{"formula": "IrBS3", "sg": "R-3", "xc": "DFT (r2SCAN)", "magnetic moment per atom [Bohr magnetons per atom]": 0.00}
{"formula": "Hf2Pd", "sg": "I4/mmm", "xc": "DFT (r2SCAN)", "average volume per atom [Å³ per atom]": 19.3, "observed": "volume 19.48 Å³/atom (diffraction)"}
{"formula": "NbS2Br2", "sg": "C2/m", "xc": "r2SCAN+rVV10", "vacuum level offset ΔE_vac between the two sides of an isolated layer [eV]": 0.00}
{"formula": "ordered Na0.5Li0.5TlSe2", "sg": "I-4", "xc": "hybrid DFT (HSE06)", "theoretical smallest valence-to-conduction band separation at the same k-point [eV]": 1.61}
{"formula": "KMn2SbSe", "sg": "I4mm", "xc": "r2SCAN+rVV10", "ΔHf [eV per atom]": -0.75}
{"formula": "RbBaI3", "sg": "R-3", "xc": "r2SCAN+rVV10", "magnetic moment per atom [Bohr magnetons per atom]": 0.00}
{"formula": "Eu2PCl", "sg": "R-3m", "xc": "DFT (r2SCAN)", "theoretical band-gap energy [eV]": 0.00}
{"formula": "GdPtSb", "sg": "P-62m", "xc": "DFT-PBE", "average volume per atom [Å³ per atom]": 23.0}
{"formula": "Cd3Cr2O6", "sg": "C2/m", "xc": "r2SCAN+U", "largest atomic magnetic moment [Bohr magnetons]": 2.43, "μ0M [T]": 0.00, "energy change from FM to the most stable non-FM ordering [meV per magnetic atom]": -25}
{"formula": "CaTi2O4", "sg": "I4_1/a", "xc": "r2SCAN+U", "ΔHf [eV per atom]": -3.21}
{"formula": "stishovite (SiO2)", "xc": "r2SCAN0", "ΔHf [eV per atom]": -2.96, "observed": "formation enthalpy -874.4 kJ/mol (stishovite, 298 K)"}
{"formula": "Y2NiAl4Si2", "sg": "I4/mmm", "xc": "DFT (r2SCAN)", "theoretical band-gap energy [eV]": 0.00}
{"formula": "MgCoIO6", "sg": "P312", "xc": "DFT (r2SCAN)", "ΔHf [eV per atom]": -1.24}
{"formula": "K2LiCrF6", "sg": "P4/mmm", "case": "transition: Néel", "xc": "PBE force theorem, mean field", "MFA Néel temperature from force-theorem Jij [K]": 186}
{"formula": "Cs2ZrCl6", "sg": "P-3m1", "xc": "r2SCAN+rVV10", "average volume per atom [Å³ per atom]": 29.9, "observed": "Cs2ZrCl6 (Fm-3m): volume 31.50 Å³/atom (diffraction)"}
{"formula": "KBrO3", "sg": "R3m", "xc": "r2SCAN+rVV10", "magnetic moment per atom [Bohr magnetons per atom]": 0.00}